Simulation summary

PBE predicts that Ti3NiSi8 in Cmmm (keeping the Co3NiSi8 lattice) has a density of states within about 0.4 eV of the Fermi level of 0.480 states/eV per atom.
GLLB-SC gives GaPSe4 in I-4 (-1.2% biaxial strain in the (001) plane) a hole mass (harmonic mean over directions) of 0.769 m_e.
PBEsol predicts that In2PAs in P-4m2 has an elastic constant C44 of 38.48 GPa, a Poisson's ratio (Hill average) of 0.291, a Vickers hardness (empirical estimate) of 4.376 GPa, a longitudinal speed of sound in a polycrystal of 4.350 km/s, a transverse speed of sound in a polycrystal of 2.360 km/s and an elastic Debye temperature of 262.1 K.
In experiments on BiTe (P-3m1), the highest zone-centre phonon is 128 cm⁻¹ (film, Raman at room temperature). PW91 gives bismuth monotelluride in Fm-3m (remark: without LO-TO splitting) a highest zone-center phonon frequency of 93 cm-1.